First-principles data

[DFT-PBEsol] HgZnSe2 (space group R3m) (remark: without LO-TO splitting): highest Γ-point phonon frequency = 209 1/cm
[WC] tetragonal CsNaHI (space group P4mm) (remark: doubtful): direction-averaged hole mass mh (harmonic mean) = 1.701 m₀
[DFT-PBE] rhombohedral AgCo7O8 (space group R-3m), ε_[0001] = -1.5%, uniaxial: volume = 9.8 Å^3/atom
[r²SCAN+rVV10] orthorhombic WVSi2 (space group Pmm2), under biaxial strain of +3.6% in the (010) plane: density of states N(E) averaged over approximately EF ± 0.2 eV = 0.513 states/eV per atom, average band velocity magnitude at EF = 3.990 10⁵ m/s, E_strain = 15.63 meV atom⁻¹, mean in-plane stress σ∥ (positive = tensile) = 5.851 GPa
[DFT-PBE] Sn2Al (space group I4/mmm), -4.5% uniaxial strain along [110]: density of states N(E) averaged over approximately EF ± 0.2 eV = 0.505 states/eV per atom, tension-positive uniaxial stress = -0.304 GPa
[rigid-ion Morse (force field)] rocksalt strontium monoxide: volume = 17.0 Å^3/atom; vs observed: volume = 17.19 Å³/atom (298 K, diffraction)
[DFT-PBEsol] orthorhombic Nb3CrN4 (space group Imm2): volume = 10.0 Å^3/atom
[DFT-PBEsol] hcp technetium, ε_[1-100] = +1.2%, uniaxial: lattice parameter a = 2.744 Å, unit-cell edge length c = 4.344 Å, ρ_calc = 11.58 g/cm³, mean NN distance = 2.679 Å, shortest Tc–neighbor distance in the first coordination shell = 2.679 Å, longest Tc bond length in the first coordination shell = 2.744 Å; vs observed: unstrained Tc (hexagonal, P63/mmc): a = 2.743, c = 4.4 Å, density = 11.5 g/cm³ (293.15 K)
[MACE-MPA-0+D3(BJ) (machine-learned potential)] w-aluminium nitride, ε_[11-20] = +0.75%, uniaxial: volume = 10.5 Å^3/atom; vs observed: unstrained AlN (P63mc): volume = 10.43 Å³/atom (diffraction)
[DFT-PBE] ScFe6Ge6 (space group P6/mmm): volume = 13.7 Å^3/atom; vs observed: volume = 13.66 Å³/atom (diffraction)
[DFT-r2SCAN] tetragonal CsAuCl3 perovskite (space group I4/mmm): calculated energy band gap = 0.78 eV
[PET-OMat-S (machine-learned potential)] orthorhombic V3Cr3Ga2 (space group Pmm2): heat of formation = -0.11 eV atom⁻¹